DFT results

tetragonal CoSn2 in #140, uniaxial strain ∥ [110]: +3%
functional: CHGNet 0.3.0 (machine-learned potential)
strain-induced change in total energy: 1.465 meV/atom
uniaxial tensile stress (negative in compression): 0.868 GPa

rhombohedral Li7TaO6 in #146, uniaxial strain ∥ [0001]: +2.4%
functional: hybrid DFT (HSE06)
computed VBM–CBM gap: 6.08 eV

monoclinic Re2S3Se in #6
functional: r2SCAN+D3(BJ)
remark: doubtful
c lattice constant: 6.473 Å

SrMgAl3 in I-4m2
functional: DFT (PBEsol)
softest optical mode frequency at q = 0 (negative if unstable): 115.7 1/cm

rutile VO2 in #136, uniaxial strain ∥ [110]: -1%
functional: DFT (PBEsol)
mean atomic volume: 9.5 A^3/atom
experiment: unstrained VO2 (P42/mnm): volume 9.77 Å³/atom (diffraction)

Ge6Se5Te in C2/m
functional: HISS+SOC
computed lowest direct band-gap energy E_dir: 0.406 eV

Mg3Zn2Cu in Cmmm, on the lattice of Mg3Au2Cu
functional: PET-OMat-S (machine-learned potential)
remark: without LO-TO splitting
highest phonon wavenumber at q = 0 (without LO–TO splitting): 252 1/cm

YScAl2N4 in C2/m, +3% biaxial strain in the (001) plane
functional: DFT (PBEsol)
mean atomic volume: 10.9 A^3/atom

trigonal TiMo3S4Te4 in #156, uniaxial strain ∥ [11-20]: -0.5%
functional: r2SCAN+D3(BJ)
remark: without LO-TO splitting
highest phonon wavenumber at q = 0 (without LO–TO splitting): 433 1/cm

tetragonal YMnSi in #129, in the unit cell of LaMnSi
functional: r2SCAN+D3(BJ)
remark: without LO-TO splitting
highest phonon wavenumber at q = 0 (without LO–TO splitting): 328 1/cm

trigonal Au2ZnGa2 in #164
functional: DFT (PBEsol)
average DOS within approximately ±0.2 eV of the Fermi level: 0.261 states/eV per atom
Drude ħω_p (rms average over x, y and z): 6.091 eV
unscreened plasma energy in the basal plane: 6.017 eV
Drude plasma energy ħω_p along the c axis: 6.238 eV
directionally averaged resistivity–mean free path product: 13.40 10⁻¹⁶ Ω m²
(ρλ)_ab: 14.21 10⁻¹⁶ Ω m²

hexagonal CuSc4C2S in #187
functional: PET-OMat-S (machine-learned potential)
softest optical mode frequency at q = 0 (negative if unstable): 87.75 1/cm

InAl5PAs5 in Pmm2, at 8 GPa
functional: DFT (PBEsol)
computed VBM–CBM gap: 1.03 eV

tetragonal SrCaLa4In2N2 in #139
functional: DFT (r2SCAN)
remark: doubtful: the cell and its end members may not have kept one structure
mixing energy relative to SrLa2InN and CaLa2InN in the P4/mmm structure: 2.157 meV/atom

rhombohedral SrSb2SnO6 in #146
functional: DFT (r2SCAN)
remark: doubtful
conduction-band effective mass: 0.64 m_e

tetragonal Rb2Na2SeTe in #99
functional: hybrid DFT (HSE06)
computed VBM–CBM gap: 2.71 eV

orthorhombic Ta2HfW3 in #65
functional: MACE-MPA-0 (machine-learned potential)
Hill-averaged shear modulus GH: 76.00 GPa
polycrystalline Young's modulus (Hill): 207.7 GPa
Poisson's ratio (Hill): 0.366
polycrystalline longitudinal elastic wave velocity vl: 4.562 km/s
transverse sound velocity vt of the polycrystalline aggregate: 2.096 km/s
Debye temperature derived from elastic moduli: 271.0 K

monoclinic Sc2S3 in #12, uniaxial strain ∥ [010]: -0.75%
functional: DFT (PBEsol)
strain-induced change in total energy: 0.413 meV/atom
uniaxial tensile stress (negative in compression): -0.860 GPa

monoclinic ZnCd2O3 in #9
functional: DFT (LDA)
mean atomic volume: 14.1 A^3/atom

trigonal AlGa3N2P2 in #156
functional: DFT (r2SCAN)
theoretical density: 4.333 g/cc
mean nearest-neighbour distance: 2.083 Å
a: 3.521 Å
c lattice constant: 11.64 Å
mean P-site bond distance (CN = 4): 2.280 Å

Sc2CdO4 in R3m
functional: MACE-MPA-0 (machine-learned potential)
C44: 28.43 GPa
Poisson's ratio (Hill): 0.372
polycrystalline longitudinal elastic wave velocity vl: 6.315 km/s
transverse sound velocity vt of the polycrystalline aggregate: 2.852 km/s
Debye temperature derived from elastic moduli: 400.4 K

Ca2Ag3 in Immm
functional: DFT (PBEsol)
average DOS within approximately ±0.2 eV of the Fermi level: 0.479 states/eV per atom
Drude ħω_p (rms average over x, y and z): 5.106 eV
directionally averaged resistivity–mean free path product: 13.86 10⁻¹⁶ Ω m²

NiSi in Imma, on the lattice of NiAl
functional: WC
average DOS within approximately ±0.2 eV of the Fermi level: 0.595 states/eV per atom
Fermi-surface average of vF: 4.253 10⁵ m/s

trigonal MoVS3Te in #156
functional: rVV10
a: 3.310 Å
c lattice constant: 12.73 Å
theoretical density: 5.095 g/cc
mean nearest-neighbour distance: 2.465 Å